Simulation summary

When InAl5Sb6 (space group Cm) is calculated with PBE, the Sb-site bond length averaged over the 4 nearest neighbours is 2.727 Å.
We ran LDA on Ge2SbAuTe5 (space group P3m1) and found that its enthalpy of formation is -0.03 eV per atom.
We ran PET-MAD-S 1.6+D3(BJ) (machine-learned potential) on Zn3S2Se (space group C222, #21) (uniaxial [010] strain of -2.4%) and found that its mean atomic volume is 18.1 Å^3/atom.
When In3PAs2 (space group P3m1, #156) is calculated with PBEsol (remark: doubtful), the shear modulus (VRH average) is 25.30 GPa, the E_VRH is 66.41 GPa, the second-order elastic constant C11 is 96.36 GPa, the second-order elastic constant C12 is 46.46 GPa, the second-order elastic constant C13 is 33.87 GPa and the second-order elastic constant C33 is 110.0 GPa.
We ran LAK on Cu3Au-type Pt3Cd and found that its mean atomic volume is 17.1 Å^3/atom.
We ran HSE06 on Hg2Cd4Se5Te (space group P3m1, #156) (lattice fixed to that of Hg2Zn4Se5Te) and found that its calculated VBM–CBM gap is 0.33 eV.
We ran r²SCAN on CrTaS4 (space group P-6m2, #187) (+4.5% biaxial strain in (0001), no Poisson relaxation) and found that its DOS within ~0.2 eV of EF is 0.581 states/eV per atom.
When CoRu2Cu (space group P-6m2, #187) is calculated with PET-OMat-S (machine-learned potential), the enthalpy of formation is 0.22 eV per atom.
When Pb2HfSnO6 (space group P4/mmm, #123) is calculated with PBEsol, the mean atomic volume is 13.7 Å^3/atom.
When Au2NiSn (space group Fm-3m, #225) is calculated with LDA, the calculated VBM–CBM gap is 0.00 eV.
When KLaTi2O6 (space group Fm-3m, #225) is calculated with PBEsol, the mean atomic volume is 11.7 Å^3/atom.
When Ge4SSe3 (space group Pm, #6) (-2.4% biaxial strain in (001), no Poisson relaxation) is calculated with HSE06@PBE, the calculated VBM–CBM gap is 0.77 eV. As measured, GeS0.25Se0.75 (alloy, Pnma) has a band gap of 1.27 eV (nanostructure, diffuse reflectance).